First-principles data

Compound, Space group, Method, Remark, ΔE_f [eV/atom], expt.
Al₂Co₃Ta, P4/mmm, LDA, -, -0.54, -
IrTaGe, P4̄2m, GGA-PBEsol, -, -0.36, -
Zn₂Cd₂RbAs₃, P4̄m2, MS2, doubtful: it includes the strain energy of another functional's geometry, -0.21, -
Zr₅HfS₆, P6̄2m, GGA-PBEsol, -, -1.48, -
AlNb₂, I4/mmm, rev-vdW-DF2, doubtful: it includes the strain energy of another functional's geometry, -0.16, -
InScS₃, P2/m, SevenNet-0+D3(BJ) (machine-learned potential), -, -1.06, -
Al₄Rh₄Ir₄CdMg₃, P4̄3m, HSE06, doubtful: it includes the strain energy of another functional's geometry, -0.87, -
KRbC₂, Cc, HSE06, -, 0.29, -
CuO₂, Cmcm, LDA, -, -0.36, -
PbGeS₂O₈, R3̄m, MACE-MPA-0 (machine-learned potential), -, -1.46, -
In2BP2As, Cm, PET-MAD-S 1.6 (machine-learned potential), -, -0.14, -
Bi₃CuRh₄La₂, P4̄m2, N12, -, -0.50, -
Pb₂SrBr₆, R3̄m, r2SCAN+rVV10, -, -1.67, -
Co₃Mn₂Ge, P3̄m1, MACE-MPA-0 (machine-learned potential), -, -0.19, -
Sn₂CuPd₂Au, P3m1, AM05, -, -0.30, -
Fe₄MoV₅, P4/mmm, PET-OMat-S (machine-learned potential), -, -0.11, -
Ir₃MnO₈, R3̄m, rev-vdW-DF2, -, -0.91, -
AlAuV₄B₂, P6̄m2, TPSS, doubtful: it includes the strain energy of another functional's geometry, -0.28, -
VFeCoRh, Pmmm, PET-OMat-S (machine-learned potential), -, -0.21, -
Cu₃PdMg₄, P4/mmm, LDA, doubtful: it includes the strain energy of another functional's geometry, -0.23, -
InAu₄Ba₂Si₃, P4̄m2, r²SCAN, -, -0.50, -
Al₃Ga₃TlSb₇, R3m, PET-OMat-S+D3(BJ) (machine-learned potential), -, -0.02, -
Cu₄Ti₃, I4/mmm, PET-OMat-S (machine-learned potential), -, -0.13, formation enthalpy = -68 kJ/mol (calorimetry)
MnFe6Ge6, Immm, GGA-PBEsol, -, -0.16, -